Formula	Space group	Case	measured	Functional	Remark	Volume per atom [Å³ per atom]
Ag3Cu3Sn2	Pm	-1% biaxial strain in the (001) plane	-	PBE	-	17.1
cubic SrHfO3	Pm-3m	at 5 GPa	-	r2SCAN	-	13.6
CrNbO6PbSr	F-43m	-	-	PET-OMat-S (machine-learned potential)	-	12.9
HfS8Zr3	P1	-	-	SevenNet-l3i5 (machine-learned potential)	-	20.2
chromium disilicide	Fm-3m	-	CrSi2 (P6422): volume 12.02 Å³/atom (diffraction)	PBEsol	-	14.6
Au4Li	R-3m	-0.5% biaxial strain in the (0001) plane	-	SevenNet-l3i5 (machine-learned potential)	-	17.4
theta-aluminum(III) oxide	C2/m	-	volume 9.37 Å³/atom (diffraction)	PBEsol	-	9.4
P4TlY3Zn	P-43m	at 3 GPa	-	LDA	-	26.5
LiErSe2	R-3m	-1.2% biaxial strain in the (0001) plane	-	MACE-MPA-0 (machine-learned potential)	-	22.6
GeHfO4	P-421m	-	GeHfO4 (I41/a): volume 10.34 Å³/atom (diffraction)	PBE	-	11.3
Al5CuNiPt2	P3m1	at 1.5 GPa	-	PBEsol	-	15.9
AlAs3Y2	P-6m2	-	-	PBE	-	23.4
LaNbO8Si2	I-4m2	+0.8% biaxial strain in the (100) plane	-	PBEsol	-	11.9
BaSrRu2O6	Amm2	-	-	SevenNet-0 (machine-learned potential)	-	13.2
CoNi2RuSi8	P2/m	-3% biaxial strain in the (001) plane	-	PET-OMat-S (machine-learned potential)	-	13.4
Hf2TiMoSi4	Pm	-1% biaxial strain in the (001) plane	-	SevenNet-l3i5 (machine-learned potential)	-	15.7
BC4Hf3Sc2	R3m	-	-	PBEsol	-	12.7
CaSrTi2O6	P4mm	+1.5% biaxial strain in the (001) plane	-	rigid-ion Morse (force field)	doubtful	11.9
Ba2ZrSnO6	Fm-3m	-	-	r2SCAN	-	14.5
SrNaInHg	P4/nmm	-	-	rev-vdW-DF2	-	29.4
AlN3Y2	P-3m1	at 8 GPa	-	LDA	-	11.5
Sr2HfTiO6	I4/m	-	-	PBE	-	13.1
TiP	Fm-3m	-	-	LDA	-	14.7
lithium calcium aluminium fluoride	P-31c	+1.5% biaxial strain in the (0001) plane	unstrained LiCaAlF6 (P-31c): volume 11.57 Å³/atom (diffraction)	PBEsol	-	11.8
Bh-ordered CoPt	-	-	CoPt (P4/mmm): volume 13.34 Å³/atom (diffraction)	PET-OMat-S (machine-learned potential)	-	13.6
Ga2AlAs2Sb	P3m1	-	-	PET-MAD-S 1.6 (machine-learned potential)	-	24.8
GeSeSnTe	P4mm	-	-	PBEsol	-	27.0
Al2TaNbO8	Pnc2	+0.75% biaxial strain in the (100) plane	-	r2SCAN	-	10.1
AuCo4GaS8	F-43m	-	-	PBE	-	16.3
LiNiO9P3	R3	-	-	PBE	-	14.8
Cd8Gd6Zn15	Fm-3m	-	-	PBE+U	-	20.5
Ni4GeSi3	Pm	at 8 GPa	-	GFN1-xTB (tight binding)	doubtful: it relaxed to a cell whose proportions differ from the given one's by over 8%	12.8